First-principles data

optPBE-vdW run on α-TeO2 (P41212) finished: median of the energy distribution of optical transitions = 6.072 eV
DFT-PBEsol run on Li2CdSnS4 (I-42m) finished: ΔEf = -0.86 eV per atom
DFT-r2SCAN run on KNaBeGeCl6 (R3) finished: electron effective mass = 1.53 mₑ
TASK run on ZnSnP14 (Pnma), +3% strain applied along the [010] axis finished: theoretical Eg (direct) = 1.637 eV [measured: unstrained ZnSnP14 (Pnma): band gap 1.6 eV]
DFT-r2SCAN run on Pd2AuAgSn4 (P-3m1), +0.5% uniaxial strain along [0001] finished: unit-cell parameter a = 4.175 Å, c-axis length = 11.37 Å, ρ = 9.602 g/cm3, mean NN distance = 2.765 Å, minimum first-shell distance around Sn = 2.730 Å, first-shell Sn bond distance (max.) = 2.870 Å
BEEF-vdW run on NaHf2N3 (P-3m1) finished: electron effective mass = 0.65 mₑ
SevenNet-0+D3(BJ) (machine-learned potential) run on Ba5N4 (Cmce) (remark: doubtful: it relaxed to a cell whose proportions differ from the given one's by over 8%; without LO-TO splitting) finished: highest-frequency Γ mode without LO–TO splitting = 1105 cm⁻¹
PBEsol0 run on MgBeGe2P4 (I-4) finished: cell volume per atom = 19.2 Å³/atom
HISS run on RbCl2 (I4/mmm), +3% biaxial strain in the (110) plane, other dimensions held finished: electron effective mass = 1.42 mₑ
DFT-HSE06 run on Mo2P (I4/mcm) finished: ΔEf = -0.34 eV per atom
MACE-MPA-0+D3(BJ) (machine-learned potential) run on In5Ga3Te4Se4 (P3m1) finished: cell volume per atom = 30.5 Å³/atom
PBEsol+SOC run on MnN (I4/mmm), under biaxial strain of +2% in the (001) plane, other dimensions fixed finished: near-Fermi-level density of states (DOS, window half-width ≈ 0.4 eV) = 0.483 states/eV per atom, maximum local spin moment = 3.021 Bohr magnetons, maximum absolute local orbital moment = 0.003 Bohr magnetons [measured: unstrained MnN (θ, tetragonally distorted rocksalt, I4/mmm): ordered moment 3.3 μB (for Mn, 298 K, neutron powder diffraction)]
DFT (LDA) run on AuNiP (P4/nmm) finished: cell volume per atom = 13.6 Å³/atom
DFT-PBEsol run on NbZn4 (R-3m) finished: near-Fermi-level density of states (DOS, window half-width ≈ 0.2 eV) = 0.469 states/eV per atom
DFT-HSE06 run on BaSrSc4O8 (P-31m) finished: theoretical E_gap = 5.62 eV
SevenNet-0 (machine-learned potential) run on Cs5AuAsP (R3m) finished: cell volume per atom = 41.8 Å³/atom